First-principles data

Hf4PtS10 [C2/m, no. 12], atomically thin sheet, 2 ML by r2SCAN+rVV10 => computed energy gap 1.46 eV
AcFBrI [R3m, no. 160], atomically thin sheet, 3 ML by HSE06+D3(BJ) => computed energy gap 4.41 eV
orthorhombic LuFeO3 [Pnma], (100) surface, 11.0 Å film by HSE12s => computed energy gap 3.43 eV; vs lab value: bulk LuFeO3 (orthorhombic perovskite, Pnma): band gap = 2.06 eV (powder, UV-vis absorbance)
Cd3ZnTe2Se2 [C2] by DSH => computed energy gap 1.85 eV
AgBi2Se3Cl(010) surface [P2_1/m, no. 11], slab thickness = 10.2 Å by HISS => computed energy gap 1.96 eV
Li6TaNbO8 [Pm] by DD-PBE0 => computed energy gap 8.32 eV
chalcopyrite ZnSnAs2 by HSE06 => computed energy gap 0.72 eV; vs lab value: band gap = 0.73 eV (chalcopyrite, at Γ)
CrPdAs [Pnma] by HSE06 => computed energy gap 0.00 eV
MgAl2Te4 [Ama2, no. 40] by HSE06 => computed energy gap 1.75 eV
Co5CuGa4(110) surface [P4/mmm, no. 123], slab thickness = 8.0 Å by HSEsol => computed energy gap 0.00 eV
CsCuS(100) surface [Cmcm, no. 63], slab thickness = 10.5 Å by HSE06 => computed energy gap 1.92 eV
Au4In2Sb(11-20) surface [R-3m, no. 166], slab thickness = 5.4 Å by PBEsol => computed energy gap 0.00 eV
CuAgIn4Sb2Se4 [C222, no. 21] by HSE12s => computed energy gap 0.26 eV
GaAl2N3 [Cc, no. 9] by WC => computed energy gap 3.29 eV; vs lab value: GaAl2N3 (alloy, P63mc): band gap = 4.87 eV (film, optical transmittance and reflectance)
CaAg2GeSi [I4mm] by r2SCAN-L => computed energy gap 0.00 eV
ZrNi2Si2 [I4/mmm], (100) surface, 5.6 Å film by vdW-DF-cx => computed energy gap 0.00 eV
K2LiInAs2 [Cmce, no. 64] by HSE06 => computed energy gap 1.35 eV
LaCu2F6 [C2/m], (010) surface, 8.1 Å film by HISS => computed energy gap 1.42 eV
EuFe2P2(101) surface [I4/mmm, no. 139], slab thickness = 7.1 Å by PBEsol => computed energy gap 0.00 eV; vs lab value: bulk EuFe2P2 (I4/mmm): band gap = 0 eV (metallic, no gap)
Ru2Co3, thin film exposing the (100) face, ~11 Å thick ({211} of the parent cubic lattice), outermost Ru replaced by Cu by HSE06 => computed energy gap 0.00 eV
Ag2Zn2AlGaTe6 [P1] by DD-RSH-CAM => computed energy gap 1.34 eV
YRhPO(100) surface [P4/nmm, no. 129], slab thickness = 5.9 Å by r2SCAN => computed energy gap 0.00 eV
Al4C3 [C2/m] by r2SCAN0 => computed energy gap 3.12 eV; vs lab value: Al4C3 (R-3m): band gap = 2.3 eV (single crystal, optical absorption)
TiIr2(100) surface [Cmmm, no. 65], slab thickness = 3.8 Å by r2SCAN => computed energy gap 0.00 eV
Fr2Zn2Te3 [C2/m] by PBEsol+U => computed energy gap 0.61 eV
Zr5TaRu8AlGa [P2/m] by HSE06 => computed energy gap 0.00 eV
LiC2HO2(010) surface [P-1, no. 2], slab thickness = 4.7 Å by PBEsol => computed energy gap 2.80 eV
TlHClBr(010) surface [Cm, no. 8], slab thickness = 15.0 Å by HISS => computed energy gap 4.68 eV
TiTaO4(010) surface [P2/c, no. 13], slab thickness = 16.9 Å by HSE06 (remark: doubtful) => computed energy gap 1.65 eV
AgCuCdGeSe4 [C2] by sX-LDA => computed energy gap 0.76 eV
Ba3RuFe2O9 [P-3m1, no. 164] by r2SCAN+SOC => computed energy gap 0.00 eV
SrGa5(11-20) surface [P6/mmm, no. 191], slab thickness = 11.4 Å by r2SCAN => computed energy gap 0.00 eV